First-principles data

stannite SnZnCu2S4 by PET-OMat-S (machine-learned potential) => mean atomic volume 20.3 A^3/atom; vs experimental value: SnZnCu2S4 (I-4): volume = 20.02 Å³/atom (293 K, diffraction)
Ti2SiGe (Pmmm) by PBE => minimum optical phonon frequency ω_min at the Γ point (imaginary modes negative) 81.08 1/cm
cubic WO3, uniaxial strain ∥ [111]: +1.2% by MACE-MPA-0 (machine-learned potential) => minimum optical phonon frequency ω_min at the Γ point (imaginary modes negative) -116.7 1/cm
cadmium hafnium bromide (CdHfBr6) (R3) by LDA => mean atomic volume 28.0 A^3/atom